Computed values

r2SCAN run on PdOsSc2 (P4/mmm, No. 123), constrained to the Sc2OsNi lattice finished: density of states within about 0.2 eV of the Fermi energy = 0.258 states/eV per atom, shear modulus (VRH average) = 78.87 GPa, aggregate Young's modulus Y (VRH) = 207.5 GPa, elastic modulus C11 = 305.2 GPa, elastic modulus C12 = 132.7 GPa, elastic modulus C13 = 130.4 GPa
r2SCAN run on Ga4Pt2Zn3 (C2/m, No. 12) finished: density of states within about 0.2 eV of the Fermi energy = 0.288 states/eV per atom
BEEF-vdW run on Ir2Pd3RuSi3 (Amm2, No. 38), constrained to the RuPd3Ni2Si3 lattice finished: density of states within about 0.2 eV of the Fermi energy = 0.555 states/eV per atom
LDA run on IrSr2Ge (R3m, No. 160) finished: density of states within about 0.2 eV of the Fermi energy = 0.799 states/eV per atom, shear modulus (VRH average) = 9.23 GPa, aggregate Young's modulus Y (VRH) = 25.61 GPa, elastic modulus C11 = 94.97 GPa, elastic modulus C12 = 52.90 GPa, elastic modulus C13 = 16.24 GPa
LAK run on L12 Mn3Ge (Pm-3m), -0.8% biaxial strain in the (111) plane finished: density of states within about 0.2 eV of the Fermi energy = 0.716 states/eV per atom, average Fermi velocity = 3.134 10⁵ m/s, spin polarisation of the electronic states near the Fermi level = -28.79 %, maximum local spin moment = 3.282 μB [lab value: unstrained Mn3Ge (Pm-3m): ordered moment = 0.87 μB (powder, for Mn, saturation magnetisation per Mn)]
LAK run on Ti2SiGe3 (C2, No. 5) finished: density of states within about 0.2 eV of the Fermi energy = 0.328 states/eV per atom
r2SCAN-L run on PtBa4 (Pm-3m, No. 221), +1.5% biaxial (001) strain at constant perpendicular cell length finished: density of states within about 0.2 eV of the Fermi energy = 0.803 states/eV per atom
r2SCAN run on FeCo2Pt4Ni (P2/m), +1% biaxial strain in the (100) plane finished: density of states within about 0.2 eV of the Fermi energy = 0.757 states/eV per atom, spin polarisation of the electronic states near the Fermi level = -62.63 %, maximum local spin moment = 3.274 μB
PBEsol run on USiS (P4/nmm, No. 129), +1.6% (001) biaxial strain finished: density of states within about 0.2 eV of the Fermi energy = 1.601 states/eV per atom, spin polarisation of the electronic states near the Fermi level = 69.21 %, maximum local spin moment = 1.442 μB, strain energy = 9.960 meV per atom, half-trace of the in-plane stress tensor (compression negative) = 5.156 GPa
PBEsol run on Ni2MnNb (I4/mmm, No. 139) finished: density of states within about 0.2 eV of the Fermi energy = 0.714 states/eV per atom, average Fermi velocity = 3.416 10⁵ m/s, spin polarisation of the electronic states near the Fermi level = -26.95 %, shear modulus (VRH average) = 93.95 GPa, aggregate Young's modulus Y (VRH) = 245.2 GPa, elastic modulus C11 = 267.8 GPa
vdW-DF-C09 run on Cu2BaO3 (Cmmm, No. 65), +1% (001) biaxial strain finished: density of states within about 0.2 eV of the Fermi energy = 0.305 states/eV per atom
PBEsol run on PtCaGe2 (R-3m, No. 166), constrained to the BaPtGe2 lattice finished: density of states within about 0.2 eV of the Fermi energy = 0.315 states/eV per atom, average Fermi velocity = 7.198 10⁵ m/s
LAK run on Cr4TaTi (F-43m, No. 216) finished: density of states within about 0.2 eV of the Fermi energy = 0.519 states/eV per atom
HSE06 run on BiHgSb (C2/m, No. 12) finished: density of states within about 0.2 eV of the Fermi energy = 0.250 states/eV per atom
PBEsol run on TaCo3 (I4/mmm) finished: density of states within about 0.2 eV of the Fermi energy = 1.101 states/eV per atom, average Fermi velocity = 2.419 10⁵ m/s, spin polarisation of the electronic states near the Fermi level = -30.72 %, maximum local spin moment = 0.877 μB
MS-PBEl run on MoScN2 (Pmm2, No. 25) finished: density of states within about 0.2 eV of the Fermi energy = 0.666 states/eV per atom, average Fermi velocity = 2.225 10⁵ m/s